DFT results

Compound & Symmetry & System & observed & Method & Remark & Result \\
\hline
ThSiSe & I4/mmm & - & - & r²SCAN+rVV10 & - & ΔHf -1.4 eV per atom \\
(001) Y₃Pt₂Zn₃ surface & Cmcm & - & - & DFT-r2SCAN & - & WF 4.0 eV \\
AgHg₂GaSe₄ & I4̄ & - & - & r²SCAN+rVV10 & - & G 14 GPa; Young's modulus 38 GPa \\
Zn₂Ti₃O₈ & P6₃mc & - & - & DFT-HSE06 & - & calculated band-gap energy 4.0 eV \\
MnGeN₂ & Pna2₁ & interstitial F atom & - & DFT-r2SCAN & with the framework broken & binding energy Eb of one inserted F atom 0.68 eV \\
scheelite-type EuMoO₄ & - & - & - & DFT-r2SCAN & - & ΔHf -2.8 eV per atom \\
AlOI & Pca2₁ & - & - & DFT-HSE06 & - & calculated smallest valence-to-conduction band separation at the same k-point 2.80 eV \\
K₄GeSe₄ & P2₁ & - & - & r²SCAN+rVV10 & - & magnetization M 0.0 Bohr magnetons per atom \\
(0001) ilmenite-type CaSnO₃ surface & - & - & CaSnO3 (Pnma): ionisation energy = 8.305 eV (film, 12 nm, in situ UPS) & DFT-r2SCAN & - & ionisation energy 4.4 eV \\
(210) Zn₂Sn₂As₃P surface & C2 & - & - & DFT-r2SCAN & - & surface energy γ 0.7 J/m² \\
LiCuCl4 & P21/c & (001) surface & - & r²SCAN+rVV10 & - & surface energy γ 0.1 J/m² \\
(0001) Nb₂CBi₂ surface & R3̄m & - & - & the study of adsorption in BEEF-vdW (on RPBE's structures) & - & BEEF-vdW ensemble spread of the H* binding energy 0.12 eV \\
NaGdTiO₄ & Pbcm & - & - & DFT-r2SCAN & - & incompressibility 118 GPa \\
K4Nb2O7 & C2/m & (11-1) surface & - & DFT-r2SCAN & - & surface energy γ 0.3 J/m² \\
MnTi₅Nb₁₈O₃₆ & P3 & - & - & r²SCAN+U & the magnetic order is undecided & magnetization M 0.1 Bohr magnetons per atom \\
Cu₃Ga₃Te₄Se₂ & C2 & - & - & r²SCAN+rVV10 & - & mean atomic volume 25 Å3/atom \\